DFT results

* NbSe2 [P-6m2], lanthanum substitutional on niobium (site 1 of 3), 1/12 substitution: HSE06+D3(BJ) average DOS within approximately ±0.4 eV of the Fermi level 0.569 states/eV per atom
* CoCuAl [F-43m]: DFT (PBEsol) average DOS within approximately ±0.4 eV of the Fermi level 1.095 states/eV per atom
* Pd8SnAs2 [P-1], (100) slab, t_film = 13.4 Å: r²SCAN+D3(BJ)-ATM work function 4.79 eV
* W3Se2Te4 [P-6m2], phosphorus substitutional on tellurium (site 1 of 2), 1/16 substitution: r²SCAN+rVV10 (remark: doubtful: the moment doesn't fit the electron count, so bands are partly filled on this k-mesh) total magnetization of the cell 0.625 Bohr magnetons, largest local magnetic moment (spin contribution) 0.091 Bohr magnetons
* In2NP [Cm], neutral phosphorus vacancy defect (site 2 of 3), 36-atom supercell, elemental reference states: DFT (PBEsol) formation energy 1.15 eV
* MgRhCoSi [F-43m], (110) surface, 8.2 Å film: DFT (LDA) average DOS within approximately ±0.2 eV of the Fermi level 0.644 states/eV per atom
* Li9NS3 [Pm-3m]: DFT (r2SCAN) unit-cell parameter a 5.484 Å; vs lab value: a = 5.515 Å
* Sc3GeTe2 [C2/c]: DFT (r2SCAN) average DOS within approximately ±0.4 eV of the Fermi level 0.394 states/eV per atom